Computed values

According to DFT (r2SCAN), Ga10Si2O19 in Cmc2_1 has a mean atomic volume of 11.8 Å^3/atom.

At the r2SCAN+U level, Cu2Te2O5Cl2 in P-4 shows a mean atomic volume of 17.1 Å^3/atom. In experiments on it, the volume is 16.68 Å³/atom (diffraction).

According to DFT (r2SCAN), Fe3Ru in P4/mmm has a mean atomic volume of 12.4 Å^3/atom.

According to DFT (r2SCAN), ZrNbRu2 in P4/mmm has a mean atomic volume of 16.5 Å^3/atom.

At the DFT (r2SCAN) level, SrEuAg2S2F2 in P4mm shows a mean atomic volume of 18.6 Å^3/atom.

At the DFT (r2SCAN) level, Pt6CuAl5 in Immm shows a mean atomic volume of 14.2 Å^3/atom.

At the DFT (r2SCAN) level, ScMgCo4 in F-43m shows a mean atomic volume of 13.4 Å^3/atom.

At the DFT (r2SCAN) level, HoNiGa in Pnma shows a mean atomic volume of 17.4 Å^3/atom. In the lab, it shows a volume of 17.76 Å³/atom (diffraction).

At the DFT (r2SCAN) level, AgBiSF2 in Cmcm shows a mean atomic volume of 19.7 Å^3/atom.

At the r2SCAN+rVV10 level, C30H20Cd3N14S12 in P-1 shows a mean atomic volume of 13.5 Å^3/atom.

According to DFT (r2SCAN), Sr6Sn2N in P-3m1 has a mean atomic volume of 32.3 Å^3/atom.

At the r2SCAN+U level, RbCu2UBr8 in P-1 shows a mean atomic volume of 35.0 Å^3/atom.

According to DFT (r2SCAN), Y2FeIr4P3 in P-4m2 has a mean atomic volume of 16.1 Å^3/atom.

According to DFT (r2SCAN), Rh2InAs in P2_1/c has a mean atomic volume of 17.0 Å^3/atom.

At the r2SCAN+rVV10 level, RbNa2Sn2I7 in Imm2 shows a mean atomic volume of 40.4 Å^3/atom.

According to DFT (r2SCAN), Sc6AgTe2 in P-62m has a mean atomic volume of 22.6 Å^3/atom. As measured, Sc6AgTe2 (Pnma) has a volume of 23.34 Å³/atom (diffraction).

At the DFT (r2SCAN) level, CoRh5Ir2 in I4/mmm shows a mean atomic volume of 13.6 Å^3/atom.

At the DFT (r2SCAN) level, Ti6IrBi in Pm-3 shows a mean atomic volume of 16.9 Å^3/atom.

According to DFT (r2SCAN), K4(O2)F6 in P-1 has a mean atomic volume of 19.2 Å^3/atom.

According to r2SCAN+rVV10, K2SmYS4 in P2/m has a mean atomic volume of 26.1 Å^3/atom.

At the DFT (r2SCAN) level, Pt4B in R-3m shows a mean atomic volume of 14.1 Å^3/atom.

According to r2SCAN+U, GdMnSbO6 in P312 has a mean atomic volume of 12.4 Å^3/atom.

At the r2SCAN+rVV10 level, InNpI6 in C2 shows a mean atomic volume of 42.3 Å^3/atom.

At the r2SCAN+U+rVV10 level, chromic fluoride in R-3 shows a mean atomic volume of 12.4 Å^3/atom.